[LAK] double perovskite Sr2CrTaO6, FM state: net spin moment = 0.3 Bohr magnetons per atom
[r2SCAN+D3(BJ)] montroydite (HgO) [Pnma], -2.4% uniaxial strain along [010], other dimensions held: median energy of optical transitions = 5.665 eV, uniaxial stress (+ tensile, − compressive) = -1.675 GPa
[DSH] NaP3O8 [C2/m], -1% uniaxial deformation along [001]: theoretical smallest valence-to-conduction band gap at the same k-point = 9.640 eV
[r²SCAN] La3YSc2O6 [C2/m], +1% uniaxial deformation along [001]: density of electronic states g(E) within roughly 0.4 eV on either side of the Fermi level = 0.332 states/eV per atom, strain energy per atom = 0.858 meV atom⁻¹, uniaxial stress (+ tensile, − compressive) = 1.417 GPa
[GGA-PBEsol] CsCl-type FeSi: density of electronic states g(E) within roughly 0.2 eV on either side of the Fermi level = 0.352 states/eV per atom, Fermi-surface average of vF = 1.799 10⁵ m/s
[LDA] IrPbTe4 [P2/m]: density of electronic states g(E) within roughly 0.2 eV on either side of the Fermi level = 0.474 states/eV per atom, shear modulus (VRH average) = 29.28 GPa, VRH-averaged elastic modulus E = 76.31 GPa, isotropic Poisson ratio (VRH) = 0.303, polycrystalline longitudinal sound velocity = 3.340 km/s, polycrystalline shear wave velocity = 1.775 km/s
[WC] Ni7Si [Fm-3m]: density of electronic states g(E) within roughly 0.2 eV on either side of the Fermi level = 1.319 states/eV per atom, spin polarization near the Fermi level = -57.25 %, largest local spin magnetic moment μ_spin = 0.503 μ_B
[r2SCAN+rVV10] C10H14MgN4O8 [P-1], at 3 GPa: average volume per atom = 8 Å3/atom [measured: C10H14MgN4O8 (P-1) at ambient pressure: volume 9.69 Å³/atom (293 K, diffraction)]